First-principles data

1. SnGeO4 in Pnc2, +3% biaxial strain in the (001) plane: PET-MAD-S 1.6+D3(BJ) (machine-learned potential) energy relative to the unstrained cell 22.45 meV/atom, mean in-plane stress, positive in tension 11.31 GPa
2. Mn3O8V in Pmmm, +1% equibiaxial strain in (010): DFT (PBE) net magnetic moment 0.31 μB/atom
3. rutile magnesium fluoride: DFT (PBE) volume 11.7 Å³/atom; vs expt.: volume 10.88 Å³/atom (diffraction)
4. BaO6PbTi2 in Pmm2, -1.5% equibiaxial strain in (100): DFT (PBE) (remark: doubtful) mean electron effective mass 0.83 m_e
5. MgOSSr in R3m: DFT (PBE) formation energy -2.13 eV/atom
6. AlGa5Se6, freestanding sheet, +1.5% in-plane biaxial strain: HSE06@PBE (remark: doubtful) ionization energy 6.17 eV
7. ClCsKNO8 in I-4m2: SevenNet-0 (machine-learned potential) formation energy -0.51 eV/atom
8. GaIn2N7Sc4 in Imm2: MACE-MPA-0 (machine-learned potential) (remark: without LO-TO splitting) highest zone-center phonon frequency 598 cm-1
9. Ge4Mn2O14Pb3 in P321: DFT (r2SCAN) net magnetic moment 0.35 μB/atom
10. perovskite cadmium metastannate: PBE0@PBE calculated band gap 3.17 eV; vs expt.: band gap 3.0 eV (powder)
11. ordered AlSb0.75P0.25 in P-43m, -3% equibiaxial strain in (001): DFT (PBE) calculated band gap 0.70 eV
12. AgCuPdSn in F-43m: MACE-MPA-0 (machine-learned potential) lowest optical phonon at the zone centre (negative if imaginary) 101.2 cm⁻¹